DFT results

| formula | symmetry | case | experiment | method | remark | calculated band gap [eV] |
|---|---|---|---|---|---|---|
| La-Y-In-Al compound LaYInAl | No. 216 | - | - | HSE | - | 0.00 |
| tungsten boride (W3B2) | No. 127 | - | - | HISS | - | 0.00 |
| ordered Ge0.75Si0.25O2 | No. 71 | at the lattice parameters of Sn3SiO8 | - | B3LYP+SOC | - | 1.80 |
| Ba2SnGe | Amm2 | - | - | vdW-DF3-opt2 | - | 0.00 |
| NaAgSe | Cmme | - | - | DD-RSH-CAM | - | 3.42 |
| Mo-Rh-Cu compound Mo2RhCu | No. 47 | - | - | vdW-DF-C09 | - | 0.00 |
| Ni-Cu-Al compound NiCuAl | No. 74 | - | - | SOGGA | - | 0.00 |
| YAgOSe | No. 129 | - | - | HSE | - | 2.02 |
| BaSrMg2 | P4/mmm | - | - | HSE | - | 0.00 |
| Ti2PtS2Se4 | No. 156 | at the lattice parameters of Sn2PtS2Se4 | - | HSE | doubtful | 0.27 |
| Ga2Se3 | Cm | - | Ga2Se3 (β, Cc): band gap = 1.96 eV (300 K, indirect, electroabsorption) | evGW@r2SCAN | - | 2.41 |
| LaYO2H2 | P-4m2 | 1 + 1 superlattice | - | HSE | - | 4.31 |
| Li-Ru compound LiRu | No. 187 | - | - | AM05 | - | 0.00 |
| magnesium tantalum oxide (MgTa2O6) | No. 44 | - | MgTa2O6 (P42/mnm): optical gap = 4.28 eV (at an unstated temperature, from the absorption edge in transmission, on a single crystal) | r²SCAN | - | 3.48 |
| K2Li4LaAcAs4 | No. 12 | -0.5% equibiaxial strain in (001) | - | HSE | - | 1.50 |
| Sr-Y-Ga compound SrYGa | No. 139 | - | - | GGA-PBEsol | - | 0.00 |